Computed values

formula  space group  case  functional  remark  result  measured
InGa₃AlP₅  R3m, no. 160  -  DFT (PBEsol)  -  electron effective mass 0.12 electron masses  -
ScAl₃N₄  Amm2, no. 38  -  DFT-LDA  -  volume 11.1 Å³ per atom  -
W6Al2GaC3  Cm  -  SevenNet-0 (machine-learned potential)  -  bulk modulus 197 GPa  -
Th₂P₂Se  P3̄m1, no. 164  -  DFT (PBEsol)  doubtful: the gap is so narrow that the bands may be crossed or inverted  theoretical smallest direct gap 0.475 eV  -
ScPdNi₄  F4̄3m, no. 216  uniaxial strain ∥ [110]: +1.5%  SevenNet-0 (machine-learned potential)  -  volume 13.0 Å³ per atom  -
VMo₂S₃Se₃  P3m1, no. 156  -  rVV10+SOC  doubtful  magnetic moment 0.07 μB per atom  -
BaSr₃Ni₄Si₄  I4mm, no. 107  +2.25% (100) biaxial strain, out-of-plane dimension fixed  DFT (r2SCAN)  without LO-TO splitting  highest zone-center phonon 348 cm⁻¹  -
Si₇C  Amm2, no. 38  in the Ge₇C lattice  DFT (PBEsol)  -  theoretical band gap 0.00 eV  -
Zn5S3Se2  R3m  -  DFT (r2SCAN)  -  lattice constant a 3.886 Å; lattice constant c 47.73 Å; density 4.636 g/cm³; mean distance to the nearest neighbour 2.362 Å  -
InN  F-43m  at 2.5 GPa  vdW-DF3-opt2  -  volume 15.6 Å³ per atom  InN (P63mc) at ambient pressure: volume 15.39 Å³/atom (diffraction)
Ta₃Mn  P4/mmm, no. 123  -  DFT (PBEsol)  -  density of states within about 0.2 eV of the Fermi level 0.657 states/eV per atom; mean Fermi velocity 5.761 10⁵ m/s  -
InAlPSb  R3m, no. 160  -  DFT (PBEsol)  -  formation energy -0.12 eV per atom  -